Calculated properties

## layered NbLiO2, +1% biaxial strain parallel to (0001)
PBE results
static dielectric constant: 17

## Ti2TaCo3 (space group Cm)
r2SCAN results
density of states within about 0.4 eV of the Fermi level: 0.877 states/eV per atom

## ZnMgGe2O6 (space group R3, rhombohedral), cell parameters taken from MgZnSn2O6
r2SCAN results
bulk modulus: 28 GPa

## NbLa3O7 (space group Cmcm, orthorhombic), -3.6% biaxial strain parallel to (001)
PET-OMat-S (machine-learned potential) results
volume: 15 Å³/atom
experiment: unstrained NbLa3O7 (Cmcm): volume = 15.01 Å³/atom (diffraction)

## double perovskite InAgCs2F6
LDA results
computed band gap: 1.7 eV

## GeHf5N8 (space group Pm, monoclinic)
PET-MAD-S 1.6 (machine-learned potential) results
bulk modulus: 118 GPa

## Sn8AuSb (space group C222, orthorhombic)
PBEsol results
density of states within about 0.2 eV of the Fermi level: 0.480 states/eV per atom

## W2GeSi3 (space group Pm), +1.5% uniaxial strain along [001]
LDA results
density of states within about 0.4 eV of the Fermi level: 0.165 states/eV per atom

## Ti3SrBa2O9 (space group P4mm, tetragonal), -2.4% biaxial strain parallel to (001)
PBE results
mean electron effective mass: 0.67 m_e

## wurtzite GaSb (space group P63mc, hexagonal)
HSE06 results
computed smallest direct gap: 0.466 eV
experiment: GaSb (P63mc): band gap = 0.84 eV (nanostructure, monochromated valence EELS onset)

## Cd2SbVAs4 (space group Pmm2, orthorhombic)
r2SCAN results
remark: without LO-TO splitting
highest zone-center phonon frequency: 335 cm-1

## NbVCO (space group R3m, rhombohedral)
PET-OMAD-S (machine-learned potential) results
lowest optical phonon at the zone centre (negative if imaginary): 211.9 cm⁻¹